Calculated properties

According to r2SCAN meta-GGA, Rb3DyV2O8 (P-3m1) (remark: 4f moments left out) has a net spin moment of 0.00 Bohr magnetons per atom. At the r2SCAN+rVV10 level, Cu2CdSiS4 (I-42m) shows a formation energy per atom of -0.65 eV per atom. According to r2SCAN meta-GGA, Ba2CaO3 (P-3m1) has a density of 5.39 g/cm³, an energy relative to competing phases of 89 meV atom⁻¹ and an energy of cohesion of 5.27 eV per atom. At the r2SCAN meta-GGA level, Rb6MgCl8 (Fm-3m) shows a net spin moment of 0.00 Bohr magnetons per atom. At the HSE06+D3 level, 1T-hafnium disulfide shows a static relative permittivity of 23.4. In experiments on it, the static permittivity is 23.1 (in the basal plane, infrared reflectivity). At the r2SCAN meta-GGA level, a (104)-oriented BaPd2InSn surface (P4/nmm) shows a specific surface energy of 0.77 J/m². At the r2SCAN meta-GGA level, Fe2Rh5Ge (Pbam) shows a density of 10.66 g/cm³, an energy relative to competing phases of -2 meV atom⁻¹, an energy of cohesion of 5.35 eV per atom and a total density of states (TDOS) at EF of 0.41 per eV per atom. According to DFT (PBEsol), PrRe4Si2 (Cmmm) (remark: 4f moments left out) has a net spin moment of 0.00 Bohr magnetons per atom. At the isotropic Eliashberg theory in r2SCAN level, HgCd2 (I4/mmm) shows a r2SCAN-based critical temperature within the isotropic Migdal–Eliashberg formalism of 1.7 K. According to perturbation theory (r2SCAN), Cs2PtS2 (Immm) has an electronic dielectric constant supplied to AMSET of 5.3. At the r2SCAN meta-GGA level, scheelite-type scandium vanadate shows a maximum zone-center phonon frequency without the nonanalytic correction of 839 cm⁻¹, a wavenumber of the most intense Raman band in the 700–1400 cm⁻¹ region of 839 cm⁻¹, a scattering efficiency S of the strongest band at Raman shifts from 700 to 1400 cm⁻¹ of 918.3 10⁻⁹ per cm and steradian, a Raman area ratio A_peak/A_total (strongest peak within 700–1400 cm⁻¹ over full spectrum) of 31 % and a total Raman scattering efficiency in the 700–1400 cm⁻¹ range (excluding LO modes) of 1131.0 10⁻⁹ per cm and steradian. When it is measured, the highest zone-centre phonon is 826.1 cm⁻¹ (powder, Raman). According to r2SCANh, RbBa2Ta3O10 (P4/mmm) has a static relative permittivity of 28.0. According to r2SCAN meta-GGA, lead magnesium tungstate (Fm-3m) has a formation energy per atom of -2.08 eV per atom. According to r2SCAN+rVV10, CdZn3Se4 (P-43m) has a density of 5.44 g/cm³, an energy relative to competing phases of 14 meV atom⁻¹ and an energy of cohesion of 2.94 eV per atom. According to strained cells' stresses (r2SCAN), stannite-type CuZn2GaS4 has a P-wave modulus M as provided to AMSET of 132 GPa. At the derived from Eliashberg theory (on r2SCAN's linear response, with PBEsol's spin-orbit correction) level, D1a WNi4 shows a pair-breaking current density in the absence of defects of 0.00 MA/cm². At the r2SCAN+rVV10 level, Pd3Pb2Sb (P63/mmc) shows a density of 11.21 g/cm³, an energy relative to competing phases of 18 meV atom⁻¹, an energy of cohesion of 4.06 eV per atom and a total density of states (TDOS) at EF of 0.45 per eV per atom. According to r2SCAN meta-GGA, GdTa7O19 (P-6c2) has a phonon mean free path at which the normalized cumulative κL reaches 0.5 (BTE with r2SCAN, T = 300 K) of 11.5 nm and a Γ_4ph/Γ_total of heat-carrying phonons at room temperature (r2SCAN, BTE) of 12.0 %. According to crystal optics for second-harmonic generation (PBEsol's bands, shifted to HSE06's gap), rubidium tetraperoxotantalate (I-42m) (wavelength: 1064) has a 1064 nm birefringence of 0.001. At the r2SCAN meta-GGA level, HfTaC2 (I41/amd) shows a formation energy per atom of -0.92 eV per atom. According to r2SCAN meta-GGA, Ag3SiS4 (I-42m) has a line resistivity at 8 nm linewidth and 300 K (square cross-section, r2SCAN) of 204.9 μΩ cm. At the a fit to the RPA's screening (on r2SCAN's bands) level, LiSi2N3 (Cmc21) shows a range-separation parameter of 1.43 Å⁻¹. According to r2SCAN meta-GGA, Pd2Ag2Al (I4/mmm) has a net spin moment of 0.00 Bohr magnetons per atom. At the r2SCAN meta-GGA level, Ru3ZnSi2 (P4/mmm) shows a net spin moment of 0.00 Bohr magnetons per atom.